DFT results

Within r²SCAN+SOC, tetragonal Sc-Zn-Ga compound ScZnGa5 in P4/mmm, No. 123 is found to have an enthalpy of formation of -0.21 eV/atom. Within r²SCAN, tetragonal La-Au-Zn compound LaAu2Zn2 in I4/mmm, No. 139 (+1.5% [001] uniaxial strain) (remark: without LO-TO splitting) is found to have a highest-frequency Γ mode without LO–TO splitting of 161 cm-1. tetragonal Ti2V2GeSi in P4mm, No. 99 was studied in DFT-LDA, where its calculated band gap E_g equals 0.00 eV. monoclinic InAl2As2Sb in Cm, No. 8 was studied in vdW-DF2, where its mean atomic volume equals 29.6 Å^3/atom. Measurements on Ba2ScSbO6 (Fm-3m) find a band gap of 4.2 eV (powder, diffuse reflectance). Ba2ScSbO6 in Fm-3m was studied in evGW@r²SCAN, where its calculated direct gap E_g,dir equals 6.588 eV. Within HSE, KRbSr2Bi2 in P4mm is found to have a calculated density of 4.200 g/cm³, a mean nearest-neighbor separation of 3.463 Å, an average nearest-neighbor distance for rubidium atoms of 3.661 Å and an average nearest-neighbor distance for potassium atoms of 3.605 Å. When unstrained AuSn2 (Pbca) is measured, the volume is 23.88 Å³/atom (diffraction). Within r²SCAN, orthorhombic Au-Sn compound AuSn2 in Pnnm, No. 58 (+4.5% biaxial strain parallel to (010)) is found to have a mean atomic volume of 26.0 Å^3/atom. Experimentally, unstrained Mg2TiO4 (alloy, Fd-3m) has a highest zone-centre phonon of 728 cm⁻¹ (Raman spectroscopy). Within r²SCAN, trigonal magnesium orthotitanate (Mg2TiO4) in P-3m1, No. 164 (shear strain of +3% between the [1-100] and [0001] directions) (remark: without LO-TO splitting) is found to have a highest-frequency Γ mode without LO–TO splitting of 772 cm-1. rhombohedral Ba2PI in R3m, No. 160 was studied in GGA-PBEsol, where its mean atomic volume equals 38.7 Å^3/atom. rhombohedral magnesium telluride (MgTe) in R-3m, No. 166 (-3% strain along [11-20], no Poisson relaxation) was studied in r²SCAN+D3(BJ), where its mean nearest-neighbor separation equals 2.751 Å, its shortest Mg–X distance (X in the first shell) equals 2.751 Å and its longest Mg bond length in the first coordination shell equals 2.887 Å. Within r²SCAN, TaAg2Cu3 in P4mm (at 8 GPa) (remark: without LO-TO splitting) is found to have a highest-frequency Γ mode without LO–TO splitting of 245 cm-1. rhombohedral NaNiCl3 (sodium nickel chloride) in R-3, No. 148 was studied in SCAN, where its magnetic moment equals 0.40 Bohr magnetons per atom. tetragonal La-Ru-Ga compound LaRuGa5 in P4/mmm, No. 123 was studied in r²SCAN, where its calculated band gap E_g equals 0.00 eV. Within DD-RSH-CAM, monoclinic Mg2Si2PSbAs2 in C2, No. 5 (-1.5% biaxial strain parallel to (001)) is found to have a calculated direct gap E_g,dir of 1.544 eV. trigonal ordered GeS0.5Se1.5 in P-3m1, No. 164 was studied in HISS+SOC, where its calculated band gap E_g equals 0.60 eV. hexagonal In-Cu compound InCu in P63/mmc, No. 194 (at 10 GPa) was studied in AM05, where its mean density of states in a window of roughly ±0.2 eV centred on E_F equals 0.415 states/eV per atom and its average electron speed at the Fermi level equals 10.66 10⁵ m/s. orthorhombic LaAlOTe2 in Pca21, No. 29 was studied in GGA-PBEsol, where its calculated density equals 5.957 g/cm³, its mean nearest-neighbor separation equals 2.514 Å, its lattice constant a equals 5.953 Å, its lattice parameter b equals 13.63 Å, its c equals 6.003 Å and its average distance from the Al site to its 4 nearest neighbors equals 2.655 Å. Within GGA-PBEsol, hexagonal Ba-Ni-Cu compound BaNiCu in P-6m2, No. 187 (keeping the BaNiZn lattice) is found to have a mean density of states in a window of roughly ±0.2 eV centred on E_F of 0.681 states/eV per atom, an average electron speed at the Fermi level of 3.619 10⁵ m/s, a maximum site-projected spin moment of 0.000 μB, an orientationally averaged unscreened plasma frequency of 3.527 eV, a basal-plane Drude plasma energy ħω_p of 3.893 eV and a ħω_p,c of 2.650 eV. rhombohedral MgHf2C (magnesium hafnium carbide) in R-3m, No. 166 was studied in HSE, where its calculated band gap E_g equals 0.00 eV. Within DFT-LDA, tetragonal Na2CdSnSe4 (sodium cadmium tin selenide) in I-4, No. 82 (remark: doubtful: it includes the strain energy of another functional's geometry) is found to have an enthalpy of formation of -0.67 eV/atom. Within optB88-vdW, Rb2InBr5 in P4/mmm is found to have an enthalpy of formation of -1.62 eV/atom. Within HSE, orthorhombic Ti-Rh compound TiRh2 in Cmmm, No. 65 (-0.5% biaxial strain parallel to (001)) is found to have a lowest optical phonon frequency at Γ (imaginary shown as negative) of 91.36 cm-1. Within PET-OMat-S+D3(BJ) (machine-learned potential), orthorhombic Al4P2AsSb in Amm2, No. 38 (-0.75% biaxial strain parallel to (001)) is found to have a strain energy of 0.801 meV per atom and a mean in-plane stress (negative in compression) of -0.753 GPa. monoclinic Mg3PI3 in Pm, No. 6 was studied in SCAN, where its mean atomic volume equals 34.3 Å^3/atom.